Calculated properties

formula  symmetry  system  method  remark  result  measured
ilmenite potassium metaantimonate  -  -  DFT-r2SCAN  -  ρ 4.506 g/cm3; average nearest-neighbor distance 2.118 Å; a-axis length 5.397 Å; c-axis length 18.31 Å; average distance d_avg from K to the 6 nearest atoms 2.734 Å  a = 5.361, c = 18.211 Å (diffraction)
TaTi3Si3Ge  Pmm2  neutral Si-on-Ti antisite (site 3 of 3), 32-atom cell, from the pure elements  r2SCAN+SOC  doubtful: it includes the strain energy of another functional's geometry  ΔE_f 1.67 eV  -
eta-TiNi3  P63/mmc  (0001) surface, 14.6 Å film  DFT-PBE  doubtful  density of states N(E) averaged over approximately E_F ± 0.2 eV 0.373 states/eV per atom  -
rock-salt lead selenide  -  -  DFT-r2SCAN  -  a-axis length 6.179 Å; ρ 8.058 g/cm3; average nearest-neighbor distance 3.089 Å; shortest interatomic distance d_min 3.089 Å  a = 6.128 Å (NaCl (B1) type, X-ray analysis), density 8.1 g/cm³ (clausthalite, cubic, single crystal)
ZnHgSTe  P3m1  -  DFT-PBE  -  average volume per atom 28.2 Å³ per atom  -
Hg3Mg5  #193  aluminum incorporated on the mercury sublattice, 1/12 substitution  DFT-PBE  doubtful  density of states N(E) averaged over approximately E_F ± 0.4 eV 0.306 states/eV per atom  -
In2GaAs3  Cc  (010) surface, 12.6 Å film  DFT-r2SCAN  -  ionization energy 5.14 eV  -
BrCuTe2  #14  (010) surface, 4.8 Å thick layer  DFT-PBE  -  CBM depth below vacuum 5.32 eV  -
magnesium metavanadate  #12  -  DFT-PBE  -  a-axis length 10.11 Å; b-axis lattice constant 3.472 Å; c-axis length 7.092 Å  -
chalcopyrite silver gallium sulfide  #122  -  PET-OMat-S+D3(BJ) (machine-learned potential)  -  average volume per atom 21.2 Å³ per atom  volume 21.15 Å³/atom (diffraction)
CuPt-type AlInP2  -  -  GFN1-xTB (tight binding)  -  average volume per atom 23.8 Å³ per atom  -
Al2Cu2Ga  #156  (11-20) surface, 6.2 Å thick layer  DFT-PBEsol  -  surface energy per unit area 1.05 J/m2  -